Pt$_{3}$Ir [P$\bar{6}$m2, #187] by RPBE => mean density of states in a window of roughly ±0.2 eV centred on E$_{F}$ 1.891 states/eV per atom, ⟨v$_{F}$⟩ 2.907 10⁵ m/s
tetragonal YC$_{2}$ [I4/mmm, #139] by GGA-PBE => mean density of states in a window of roughly ±0.2 eV centred on E$_{F}$ 0.255 states/eV per atom, ⟨v$_{F}$⟩ 9.338 10⁵ m/s
beta1-Cu$_{3}$Al, biaxially strained by +1.6% in the (001) plane by LDA (VWN) => mean density of states in a window of roughly ±0.2 eV centred on E$_{F}$ 0.263 states/eV per atom, ⟨v$_{F}$⟩ 11.91 10⁵ m/s
TaNb$_{2}$N$_{3}$ [P$\bar{6}$m2, #187] by r²SCAN => mean density of states in a window of roughly ±0.2 eV centred on E$_{F}$ 0.061 states/eV per atom
rock-salt NiH by GGA-PBEsol => mean density of states in a window of roughly ±0.2 eV centred on E$_{F}$ 0.395 states/eV per atom, ⟨v$_{F}$⟩ 4.295 10⁵ m/s, free-carrier plasma energy averaged over all directions 5.796 eV, orientation-averaged ρλ product 6.891 10⁻¹⁶ Ω m²
TiTaNb$_{2}$ [P4mm, #99], lattice parameters set to TiTaMo$_{2}$ values by r²SCAN => mean density of states in a window of roughly ±0.2 eV centred on E$_{F}$ 1.428 states/eV per atom, ⟨v$_{F}$⟩ 4.233 10⁵ m/s, free-carrier plasma energy averaged over all directions 7.247 eV, ħω_p,ab 7.728 eV, Drude ħω_p (c-axis component) 6.173 eV, orientation-averaged ρλ product 4.839 10⁻¹⁶ Ω m²
C54-TiSi$_{2}$, under uniaxial strain of +1.5% in the [010] direction by GGA-PBEsol => mean density of states in a window of roughly ±0.2 eV centred on E$_{F}$ 0.368 states/eV per atom, free-carrier plasma energy averaged over all directions 5.138 eV, orientation-averaged ρλ product 12.12 10⁻¹⁶ Ω m², elastic strain energy 3.113 meV per atom, uniaxial stress (tension positive) 4.681 GPa [experiment: unstrained TiSi2 (Fddd): plasma energy 4.2 eV (Drude fit to optical constants)]
TiNbCP [P4/mmm] by revPBE => mean density of states in a window of roughly ±0.2 eV centred on E$_{F}$ 0.494 states/eV per atom, ⟨v$_{F}$⟩ 5.963 10⁵ m/s